DFT results

olivine LiFePO4
functional: r2SCAN+U
calculated minimum direct energy gap: 3.46 eV

Ba5Hf4S13 (I4/mmm, no. 139)
functional: hybrid DFT (HSE06)
calculated minimum direct energy gap: 1.77 eV

MnSb2O6 (P-31m, no. 162)
functional: hybrid DFT (HSE06)
calculated minimum direct energy gap: 2.91 eV
experimental value: MnSb2O6 (P321): band gap = 1.78 eV (nanostructure, photoacoustic spectroscopy)

Li3TbP2 (P-3m1, no. 164)
functional: hybrid DFT (HSE06)
remark: 4f levels left out
calculated minimum direct energy gap: 1.70 eV

orthorhombic LaFeO3 (Pnma)
functional: hybrid DFT (HSE06)
calculated minimum direct energy gap: 3.66 eV
calculated band gap including spin-orbit coupling: 3.65 eV

Cs2Cu2TiSe4 (P42/mcm, no. 132)
functional: hybrid DFT (HSE06)
calculated minimum direct energy gap: 2.70 eV

Mg2V2O7 (P-1)
functional: hybrid DFT (HSE06)
calculated minimum direct energy gap: 4.34 eV

PbZrO4 (P2/c, no. 13)
functional: hybrid DFT (HSE06)
calculated minimum direct energy gap: 3.48 eV

NaSnF5 (C2/c, no. 15)
functional: hybrid DFT (HSE06)
calculated minimum direct energy gap: 6.96 eV

Rb2TiTeO6 (R3, no. 146)
functional: hybrid DFT (HSE06)
calculated minimum direct energy gap: 3.95 eV
calculated band gap including spin-orbit coupling: 3.95 eV

Bi4CdSe7 (P21/m, no. 11)
functional: hybrid DFT (HSE06)
calculated minimum direct energy gap: 1.39 eV

CCl2F2 (Fdd2, no. 43)
functional: hybrid DFT (HSE06)
calculated minimum direct energy gap: 7.31 eV